Simulation summary

HSE06 hybrid DFT gives CsKO<sub>3</sub>Sn<sub>2</sub> [R-3m, #166] a calculated band gap of 1.49 eV.

Measurements on LaO4V (P21/c) find a volume of 13.91 Å³/atom (diffraction). r2SCAN meta-GGA gives LaO<sub>4</sub>V [I4<sub>1</sub>/a, #88] a volume of 13.5 Å³/atom.

r2SCAN+rVV10 predicts that Cd<sub>3</sub>I<sub>4</sub>Te [I-4m2, #119] has a net magnetic moment of 0.00 μB/atom.

r2SCAN meta-GGA predicts that NiPt<sub>3</sub>Ru<sub>3</sub> [Pnma, #62] has a density of 16.06 g/cm³, a cohesive energy of 5.82 eV/atom and a states at Fermi level of 0.85 per eV per atom.

band alignment (HSE06, as a correction to r2SCAN+rVV10) predicts that the (0001) AlGe<sub>2</sub>InSe<sub>2</sub> surface [R3m, #160] (against: TiO2) (remark: from the mean of two unlike faces) has a barrier for electrons from rutile TiO2 by HSE06 at the most stable face of 0.94 eV, a barrier for holes from rutile TiO2 by HSE06 of -3.03 eV and a limiting barrier from rutile TiO2 by HSE06 of -3.03 eV.

HSE06 hybrid DFT gives In4N3F3 [I213] a net magnetic moment of 0.00 μB/atom.

r2SCAN meta-GGA gives the (13-2) Au<sub>4</sub>Zn surface [C2/m, #12] a surface energy of 0.84 J/m2.

r2SCAN meta-GGA gives Sr6In2NF [I4/mmm] a largest atomic moment of 0.22 μB, a magnetisation of 0.00 T, a size of the spin polarisation at Fermi level of 0.00 % and a lead of parallel spins over the best other order of -7 meV per magnetic atom.